First-principles data

Within WC, the Rh-Cu-Al compound Rh2CuAl3 (P4/mmm) (remark: doubtful: it includes the strain energy of another functional's geometry) is found to have a formation energy of -0.81 eV per atom.

C26H10N4 (P-1) (at 4 GPa) was studied in r2SCAN+rVV10, where its volume equals 8.9 Å³ per atom. Measurements on C26H10N4 (P-1) at ambient pressure find a volume of 12.45 Å³/atom (100 K, diffraction).

Within PBEsol, BaPt2Si (barium platinum silicide) (Pmmn) is found to have a density of states within about 0.2 eV of the Fermi level of 0.365 states/eV per atom.

Within optPBE-vdW, the Ni-Fe compound Ni2Fe (P2/m) (+3.6% shear, axes [010] and [001]) is found to have a magnetic moment of 1.27 μB per atom. When unstrained Ni2Fe (alloy, Fm-3m) is measured, the saturation moment per atom is 1.444 μB (2 K, SQUID).

the Pd-Ni-Zn compound PdNi2Zn (P4/mmm) (keeping the PdNi2Al lattice) was studied in PBEsol, where its density of states within about 0.2 eV of the Fermi level equals 0.992 states/eV per atom, its mean Fermi velocity equals 2.875 10⁵ m/s, its spin polarisation near the Fermi level equals -40.12 %, its shear modulus (Hill average) equals 66.09 GPa, its Young's modulus (Hill average) equals 177.8 GPa and its elastic constant C11 equals 235.3 GPa.

Within PBEsol, Sr3Sc2ZrO9 (strontium scandium zirconium oxide) (P-3m1) is found to have a formation energy of -3.03 eV per atom.

Ge4SnSe2Te3 (R-3m) was studied in optPBE-vdW, where its formation energy equals -0.18 eV per atom.

LuGaO3 (lutetium gallium oxide) (C2/m) was studied in PBEsol, where its volume equals 12.0 Å³ per atom.